Calculated properties

Formula  Space group  Case  measured  Theory  V/N [Å³ per atom]
HgZnMgO3  P2/m, no. 10  -  -  r²SCAN+D3(BJ)-ATM  12
AgTi  P-3m1, no. 164  superlattice, 4/4 stacking  AgTi (P4/mmm): volume = 17.17 Å³/atom (diffraction)  EAM (force field)  18